First-principles data

Formula & Symmetry & System & Functional & Remark & Result & observed \\
\hline
AuSr$_2$P & R$\bar{3}$m & - & M06-SX & - & computed band gap 0.96 eV & - \\
Nb$_2$Ta$_4$C$_3$ & P3m1 & - & HSE06 & doubtful: it includes the strain energy of another functional's geometry & energy of formation -0.75 eV per atom & - \\
AlIn$_6$As$_6$P & R3m & - & r2SCAN & without LO-TO splitting & top optical phonon 426 cm⁻¹ & - \\
Ta4W5 & P-3m1 & - & MACE-MPA-0 (machine-learned potential) & without LO-TO splitting & top optical phonon 181 cm⁻¹ & - \\
InSc$_2$Se & R3m & - & mBEEF & - & energy of formation -1.01 eV per atom & - \\
MgO$_2$ & Pa$\bar{3}$ & -1.5% biaxial strain parallel to (001) & GLLB-SC & - & computed smallest direct gap 6.868 eV & MgO2 (Pa-3): optical gap = 4.41 eV (nanostructure, UV-Vis absorption) \\
CdBeSeTe & P3m1 & - & PET-OMat-S (machine-learned potential) & - & energy of formation -0.45 eV per atom & - \\
Cu$_2$SrSiS$_4$ & I$\bar{4}$2m & - & HSE06 & - & computed band gap 2.56 eV & Cu2SrSiS4 (trigonal): band gap = 3.04 eV \\